Calculated properties

Formula, Space group, Case, Theory, Remark, Result, experimental value
sodium bismuth sulfide, I4_1/amd, under uniaxial strain of +2.4% in the [100] direction, PBE+D3(BJ), -, calculated bandgap energy 0.67 eV, "NaBiS2 (alloy, Fm-3m): band gap 1.4 eV (nanostructure, optical absorption)"
LiAuAgAl, F-43m, -, PET-OMat-S (machine-learned potential), -, second-order elastic constant C11 68.40 GPa; second-order elastic constant C12 89.50 GPa; second-order elastic constant C44 41.85 GPa, -
LiBaAs, P-6m2, -, PBE0, -, calculated lowest direct band-gap energy E_dir 1.911 eV, -
GaAl5P3As3, P3m1, (0001) plane strained biaxially by +1%, PBEsol+D3(BJ), -, hole conductivity effective mass (directional harmonic mean) 0.282 m_0; ΔE vs. the undeformed cell 2.276 meV/atom; direction-averaged in-plane stress σ_ip (positive for tension) 1.735 GPa, -
GeSi3, P3m1, -1.5% biaxial strain in the (0001) plane, CHGNet 0.3.0 (machine-learned potential), -, average volume per atom 20.8 Å³/atom, -
YCuSe2, P2_1/c, (100) plane strained biaxially by +1.5%, GGA-PBEsol, -, longest Se–X distance (X = first-shell neighbor) 2.587 angstrom; strain perpendicular to the (100) plane -1.598 %, -
Mg2CdZn3Se6, P3m1, (11-20) plane strained biaxially by -0.5%, GGA-PBEsol, -, strain perpendicular to the (11-20) plane 0.508 %, -
ZrGe2SiTe8, C2/m, -, SevenNet-0 (machine-learned potential), doubtful: it relaxed to a cell whose proportions differ from the given one's by over 8%, min. optical phonon freq. at Γ (imag. as negative) -43.82 cm⁻¹, -
Zn4SSeTe2, Cm, -, PET-OMat-S (machine-learned potential), -, average volume per atom 25.7 Å³/atom, -
WMo3SSe7, -, "ultrathin sheet, in-plane strain: +2%, biaxial", HSE06@PBE, doubtful, ionization potential (IP) 5.64 eV, -
AlBP2, P-3m1, 6 GPa, PBE+D3(BJ), -, average volume per atom 13.4 Å³/atom, -
rock salt zirconium mononitride, Fm-3m, (001) plane strained biaxially by +1.5%, GGA-PBEsol, -, density of states within about 0.2 eV of the Fermi energy 0.342 states/eV per atom; mean Fermi speed 9.888 10⁵ m/s, -
Co4Ag3Al7, P3m1, -, GGA-PBE, -, net magnetic moment μ 0.23 Bohr magnetons per atom, -
Ti4AlN3 MAX phase, -, under uniaxial strain of -1.2% in the [11-20] direction, PET-MAD-S 1.6 (machine-learned potential), -, average volume per atom 11.2 Å³/atom, unstrained Ti4AlN3 (P63/mmc): volume 11.33 Å³/atom (diffraction)
galena (PbS), Fm-3m, -, r²SCAN, -, G_H 33.51 GPa; E_Hill 84.93 GPa; second-order elastic constant C11 146.6 GPa; second-order elastic constant C12 17.83 GPa; second-order elastic constant C44 20.95 GPa, "shear modulus 33 GPa (cubic, polycrystal, 293 K), Young's modulus 68.95 GPa (polycrystal, PECS sintered, resonant ultrasound spectroscopy), C11 127 GPa (rock salt, 300 K), C12 29.8 GPa (galena, single crystal, 298 K), C44 24.8 GPa (300 K)"
ScYAl2O6, P4/mmm, -, r2SCAN+rVV10, -, conduction-band effective mass 0.72 m_0, -
Cu3TaAs2I2, Cmm2, (010) plane strained biaxially by -0.75%, GGA-PBEsol, doubtful, conduction-band effective mass 0.94 m_0, -
FeSi-type OsSi, P213, -, DFT-LDA, -, average volume per atom 13.1 Å³/atom, volume 13.22 Å³/atom (diffraction)
YCo3, R-3m, -, r²SCAN, -, density of states within about 0.4 eV of the Fermi energy 1.024 states/eV per atom; spin polarization P close to the Fermi level -65.80 %; highest spin moment of any atom 1.678 μ_B, "ordered moment 0.55 μB (single crystal, for Co, polarised neutron diffraction)"
BaSrF2Cl2, R-3m, -, PET-MAD-S 1.6 (machine-learned potential), -, min. optical phonon freq. at Γ (imag. as negative) 40.46 cm⁻¹, -
PbS2O5, P2_1/c, -, PET-OMat-S (machine-learned potential), -, average volume per atom 17.4 Å³/atom, -
Sc2InY2N5, R-3m, -, GGA-PBEsol, -, hole conductivity effective mass (directional harmonic mean) 0.412 m_0, -
Na2NiVO4, C2/m, -, GGA-PBE, -, formation energy from the elements -1.70 eV/atom, -
molybdenum diselenide, -, ultrathin sheet, GGA-PBE, -, formation energy from the elements -0.64 eV/atom, -